When Ge (Ia-3) is calculated with GFN1-xTB (tight binding), the volume is 23 Å3/atom. Measurements on Ge (Fd-3m) find a volume of 22.63 Å³/atom (298 K, diffraction). We ran PBEsol on cesium hexafluorobromate (R-3, No. 148) (uniaxial strain ∥ [0001]: -0.75%) and found that its volume is 18 Å3/atom. When unstrained CsBrF6 (R-3) is measured, the volume is 17.48 Å³/atom (diffraction). We ran PET-OMAD-S (machine-learned potential) on W3H8 (tungsten hydride) (Cmmm, No. 65) and found that its volume is 8 Å3/atom. When B2 ruthenium monosilicide (uniaxial strain ∥ [001]: -4.5%) is calculated with RPBE, the energy difference ΔE with respect to the unstrained lattice is 37.77 meV atom⁻¹ and the applied uniaxial stress (σ > 0 for tension) is -21.85 GPa.